[DFT (PBEsol)] Zn2Hg2Cd3Te7 (R3m, #160): bulk modulus B = 43 GPa
[SevenNet-0 (machine-learned potential)] Ga2CaSiP3N (Cm, #8): bulk modulus B = 61 GPa
[PET-MAD-S 1.6 (machine-learned potential)] HfTa2Si2C5 (P3m1, #156): bulk modulus B = 199 GPa
[DFT (PBEsol)] W3Ta (Ama2): bulk modulus B = 288 GPa
[DFT (PBEsol)] TiIrRuCu (Pmmm): bulk modulus B = 253 GPa
[DFT (PBEsol)] ZrGd3O (P-4m2, #115): bulk modulus B = 79 GPa
[DFT (PBEsol)] Pb5Al6 (R-3c, #167): bulk modulus B = 42 GPa
[PET-OMAD-S (machine-learned potential)] scheelite-type MoBaO4: bulk modulus B = 60 GPa [expt.: bulk modulus 56 GPa (scheelite, high-pressure synchrotron powder X-ray diffraction)]
[PET-OMat-S (machine-learned potential)] RuPt5 (Cmmm): bulk modulus B = 240 GPa
[DFT (PBEsol)] SbInO3 (Pnma, #62): bulk modulus B = 124 GPa
[SevenNet-0 (machine-learned potential)] Hf3Ge3N8 (R-3m, #166): bulk modulus B = 226 GPa
[PET-MAD-S 1.6 (machine-learned potential)] V3TaC4 (Pm-3m, #221): bulk modulus B = 248 GPa